Task: estimate the HSE result for orthorhombic BaEr₂CoO₅ (space group Immm).
Answer: net magnetization 1.0 μ_B/atom

Task: estimate the MS1 result for hexagonal ZrPo (space group P6₃/mmc) (uniaxial strain ∥ [11̄00]: +0.5%).
Answer: mean atomic volume 25 Å³/atom
Experiment gives unstrained ZrPo (P63/mmc) a volume of 24.30 Å³/atom (diffraction).